First-principles data

Na2InGaSe4 (I-42m, No. 121) was studied in DFT-LDA (remark: without LO-TO splitting), where its highest phonon wavenumber at q = 0 (without LO–TO splitting) equals 266 cm-1.

Experiment gives unstrained GeO2 (rutile, P42/mnm) a highest zone-centre phonon of 870 cm⁻¹ (B2g Raman). α-cristobalite GeO2 (P41212, No. 92) (+3% biaxial strain parallel to (110), zero out-of-plane strain) was studied in DFT (PBEsol) (remark: without LO-TO splitting), where its highest phonon wavenumber at q = 0 (without LO–TO splitting) equals 918 cm-1.

Within SevenNet-l3i5 (machine-learned potential), LaNiIn3 (I-4m2, No. 119) (remark: without LO-TO splitting) is found to have a highest phonon wavenumber at q = 0 (without LO–TO splitting) of 183 cm-1.

Sn2SiGe2 (R3m, No. 160) was studied in PET-OMat-S (machine-learned potential) (remark: without LO-TO splitting), where its highest phonon wavenumber at q = 0 (without LO–TO splitting) equals 353 cm-1.

Pb4SnS4Se (R-3m, No. 166) (+2% biaxial strain parallel to (0001), zero out-of-plane strain) was studied in r2SCAN meta-GGA (remark: without LO-TO splitting), where its highest phonon wavenumber at q = 0 (without LO–TO splitting) equals 220 cm-1.

Y6AlGaN2 (Fm-3m) was studied in HISS (remark: without LO-TO splitting), where its highest phonon wavenumber at q = 0 (without LO–TO splitting) equals 450 cm-1.

Within MACE-MPA-0 (machine-learned potential), Rb4Se3S (P3m1, No. 156) (remark: without LO-TO splitting) is found to have a highest phonon wavenumber at q = 0 (without LO–TO splitting) of 368 cm-1.

Zr2Si (I4/mcm, No. 140) (+0.8% equibiaxial strain in (001)) was studied in DFT (PBEsol) (remark: without LO-TO splitting), where its highest phonon wavenumber at q = 0 (without LO–TO splitting) equals 333 cm-1.

CaVNiAs2 (I-4m2, No. 119) (constrained to the SrVNiAs2 lattice) was studied in r2SCAN meta-GGA (remark: without LO-TO splitting), where its highest phonon wavenumber at q = 0 (without LO–TO splitting) equals 304 cm-1.

Within r2SCAN meta-GGA, La2CaNi2 (Cmmm, No. 65) (remark: without LO-TO splitting) is found to have a highest phonon wavenumber at q = 0 (without LO–TO splitting) of 155 cm-1.

Within r2SCAN meta-GGA, YSeF (P63mc) (on the lattice of BiSeF) (remark: without LO-TO splitting) is found to have a highest phonon wavenumber at q = 0 (without LO–TO splitting) of 290 cm-1.

Within MACE-MPA-0 (machine-learned potential), BaAg2P2 (I4/mmm, No. 139) (remark: without LO-TO splitting) is found to have a highest phonon wavenumber at q = 0 (without LO–TO splitting) of 349 cm-1.

Within r2SCAN meta-GGA, Fr2AgScBr2Cl4 (I4/mmm, No. 139) (remark: without LO-TO splitting) is found to have a highest phonon wavenumber at q = 0 (without LO–TO splitting) of 279 cm-1.

MgYCu4 (F-43m, No. 216) (constrained to the MgYCo4 lattice) was studied in DFT (PBEsol) (remark: without LO-TO splitting), where its highest phonon wavenumber at q = 0 (without LO–TO splitting) equals 325 cm-1.

LiSrAs (P4/nmm) was studied in PET-MAD-S 1.6 (machine-learned potential) (remark: without LO-TO splitting), where its highest phonon wavenumber at q = 0 (without LO–TO splitting) equals 381 cm-1.

HgZn4Te5 (I-4m2, No. 119) (+1.2% shear, axes [100] and [001]) was studied in HSE06 hybrid DFT (remark: without LO-TO splitting), where its highest phonon wavenumber at q = 0 (without LO–TO splitting) equals 195 cm-1.

L12 Mn3Ge was studied in HSE06 hybrid DFT (remark: doubtful; without LO-TO splitting), where its highest phonon wavenumber at q = 0 (without LO–TO splitting) equals 225 cm-1.

Within DFT (PBEsol), Cd2SeTe (Pmn21, No. 31) (remark: without LO-TO splitting) is found to have a highest phonon wavenumber at q = 0 (without LO–TO splitting) of 182 cm-1.

ScPtBi (F-43m, No. 216) was studied in PET-OMAD-S (machine-learned potential) (remark: without LO-TO splitting), where its highest phonon wavenumber at q = 0 (without LO–TO splitting) equals 203 cm-1.

Experimentally, GaP (zinc blende, F-43m) has a highest zone-centre phonon of 367 cm⁻¹ (Raman spectroscopy). Within DFT (PBEsol), wurtzite GaP (P63mc, No. 186) (remark: without LO-TO splitting) is found to have a highest phonon wavenumber at q = 0 (without LO–TO splitting) of 366 cm-1.

Within PET-OMat-S (machine-learned potential), Ni5SiAs (P4/mmm, No. 123) (under uniaxial strain of +0.5% in the [001] direction) (remark: without LO-TO splitting) is found to have a highest phonon wavenumber at q = 0 (without LO–TO splitting) of 315 cm-1.

Within DFT (PBEsol), Cs2Li2SnO4 (C2/m, No. 12) (constrained to the Rb2Li2SnO4 lattice) (remark: without LO-TO splitting) is found to have a highest phonon wavenumber at q = 0 (without LO–TO splitting) of 668 cm-1.

CdGaBiTe (R3m, No. 160) was studied in DFT (PBEsol) (remark: without LO-TO splitting), where its highest phonon wavenumber at q = 0 (without LO–TO splitting) equals 186 cm-1.

Within r²SCAN+D3(BJ), SiH3Br (Cmc21, No. 36) (pressurized to 4 GPa) (remark: without LO-TO splitting) is found to have a highest phonon wavenumber at q = 0 (without LO–TO splitting) of 2371 cm-1.